Simulation summary

Q: What does r2SCAN+rVV10 give for AgGa3V2O10 (space group #166)?
A: The heat of formation is -2.04 eV per atom.

Task: estimate the r2SCAN+U result for barium orthotitanate (space group #14).
Answer: ρ 5.14 g/cm3 and formation energy with respect to competing phases -14 meV per atom
As measured, it has a density of 5.3 g/cm³ (pycnometric).

Task: estimate the r²SCAN result for pyrite-type SnN2.
Answer: computed band gap 1.59 eV

Q: What does the study of doping limits (r2SCAN+rVV10, against HSE06's band edges) give for platinum(IV) sulfide (space group #166)?
A: The p-type doping limit relative to the valence band maximum is -0.67 eV and the EC − EF at the n-type doping limit is -0.68 eV.

Q: What does r²SCAN give for SrCa2O3 (space group #70)?
A: The volume per atom is 14.9 Å3/atom.

Task: estimate the r2SCAN+rVV10 result for rubidium sesquioxide (space group #1).
Answer: volume per atom 18.9 Å3/atom
Experimentally, Rb4(O2)3 (I-43d) has a volume of 20.03 Å³/atom (diffraction).

Task: estimate the r2SCAN+rVV10, against HSE06's band edges result for sulfur on the chlorine site (SCl) in GaTeCl (space group #62).
Answer: donor CTL below the CB minimum 2.30 eV, depth of the impurity acceptor level above the top of the valence band 1.22 eV and energy separation between the deepest defect level and the nearest band edge 1.22 eV

Q: What does r²SCAN give for the (11-22) Ca5Pt3 surface (space group #193)?
A: The work function φ is 2.82 eV.